compound  space group  system  theory  remark  volume [Å3/atom]  measured
tetragonal ordered Hf$_{0.5}$Zr$_{0.5}$O$_{2}$  P$\bar{4}$m2  -1.6% strain applied along the [110] axis  PET-OMat-S+D3(BJ) (machine-learned potential)  -  11.1  -
tetragonal Ca$_{2}$ZnN$_{2}$  I4/mmm  -1.2% strain applied along the [110] axis  DFT (PBE)  -  16.1  unstrained Ca2ZnN2 (I4/mmm): volume = 16.26 Å³/atom (diffraction)
tetragonal PtCu$_{3}$Al$_{4}$  P4/mmm  biaxially strained by +1.5% in the (001) plane  DFT (PBEsol)  -  13.6  -
rock-salt TiC  Fm-3m  -  DFT (PBEsol)  -  9.9  volume = 10.13 Å³/atom (diffraction)
monoclinic ordered Hf$_{0.5}$Ti$_{0.5}$WSi$_{2}$  Pm  biaxially strained by -0.5% in the (001) plane  DFT (PBEsol)  -  14.8  -
rhombohedral Li$_{7}$TaO$_{6}$  R3  +4.5% strain applied along the [0001] axis  PET-MAD-S 1.6 (machine-learned potential)  -  9.3  -
orthorhombic AlCu  Cmmm  -  DFT (PBEsol)  -  13.4  AlCu (C2/m): volume = 14.03 Å³/atom (diffraction)
CsCu2Br3  Cmcm  -  PBE+D3  doubtful: it relaxed to a cell whose proportions differ from the given one's by over 8%  29.6  volume = 29.52 Å³/atom (diffraction)